DFT results

Task: estimate the PBE result for a freestanding sheet of RuPd4AlI2 (biaxial strain ε∥ = +1%).
Answer: density of states N(E) averaged over approximately EF ± 0.2 eV 0.908 states/eV per atom, energy difference ΔE with respect to the unstrained lattice 1.640 meV/atom and average in-plane stress (tensile positive) 1.142 N/m

Q: What does LDA give for ordered Zr0.5Ti0.5Ge (P-6m2) (initial symmetry P3m1)?
A: The density of states N(E) averaged over approximately EF ± 0.2 eV is 0.213 states/eV per atom and the relative energy vs. the P-6m2 polymorph is 0.40 meV/atom.

Q: What does r2SCAN give for CdB4Si (Pmmm)?
A: The density of states N(E) averaged over approximately EF ± 0.2 eV is 0.188 states/eV per atom.

Q: What does SCAN give for Nb?
A: The density of states N(E) averaged over approximately EF ± 0.2 eV is 1.487 states/eV per atom, the avg. Fermi velocity vF is 5.730 10⁵ m/s, the free-carrier plasma energy averaged over all directions is 9.233 eV and the product of resistivity and electron mean free path, averaged over directions is 3.968 10⁻¹⁶ Ω m².
Experimentally, Nb (Im-3m) has a plasma energy of 7.21 eV (from infrared Drude fit, optical) and a product of resistivity and mean free path of 3.72 10⁻¹⁶ Ω m² (the material constant of Mayadas et al.).

Q: What does WC give for ordered Zr0.25Hf0.75Si (Pm) (biaxially strained by +2.4% in the (001) plane)?
A: The density of states N(E) averaged over approximately EF ± 0.2 eV is 0.244 states/eV per atom.

Task: estimate the r2SCAN result for Ti2IrPdSi4 (Pm) (uniaxial [010] strain of -0.75%).
Answer: density of states N(E) averaged over approximately EF ± 0.2 eV 0.496 states/eV per atom, energy difference ΔE with respect to the unstrained lattice 0.313 meV/atom and uniaxial stress σ (positive in tension) -0.829 GPa

Task: estimate the PBEsol result for AuSbS2 (R3m).
Answer: density of states N(E) averaged over approximately EF ± 0.2 eV 0.207 states/eV per atom and avg. Fermi velocity vF 4.424 10⁵ m/s

Q: What does PBE+D3(BJ) give for TaMoS4 (P-6m2) (biaxially strained by -1% in the (0001) plane)?
A: The density of states N(E) averaged over approximately EF ± 0.2 eV is 0.385 states/eV per atom, the energy difference ΔE with respect to the unstrained lattice is 3.470 meV/atom and the mean in-plane stress σ∥ (positive = tensile) is -2.872 GPa.